Simulation summary

crystal; space group; case; experiment; method; average volume per atom [A^3/atom]
InGa3AsSb3; Cm; -; -; HISS+SOC; 23
CaInCl3; Cmcm, no. 63; -; -; optB88-vdW; 28
CsZnSbCl6; P312, no. 149; -; -; PBEsol; 33
Hf3Mn2Pd; P4/mmm, no. 123; -; -; SevenNet-0 (machine-learned potential); 17
InAlN2; R3m, no. 160; (10-10) in-plane biaxial strain of -1.5%; -; r2SCAN; 13
Sb2Se2BrCl; Pm; -; -; r²SCAN+D3(BJ); 29
silicon ditelluride; P2_1/c, no. 14; -; -; r²SCAN+D3(BJ); 34
Ca3PBr3; Pm-3m, no. 221; -; -; r2SCAN; 29
TiAg3; P6_3/mmc, no. 194; (0001) in-plane biaxial strain of +2%; -; MACE-MPA-0 (machine-learned potential); 18
Pt2Te; P63/mmc; +3% uniaxial strain along [1-100]; -; r2SCAN; 20
TaWSe3Te; Pm; -; -; rVV10; 23
Ti2CO; R3m; -; -; PBEsol; 10
scheelite-type barium molybdate; I4_1/a, no. 88; (001) in-plane biaxial strain of -0.75%; unstrained BaMoO4 (I41/a): volume 16.67 Å³/atom (298 K, diffraction); vdW-DF3-opt1; 16
stannite copper cadmium tin sulfide; I-42m, no. 121; -; -; PBEsol+D3(BJ); 20
NaIn2GaF6; Fm-3m, no. 225; -; -; LDA; 14
Mg3Nb2; R-3m; -; -; PBEsol; 19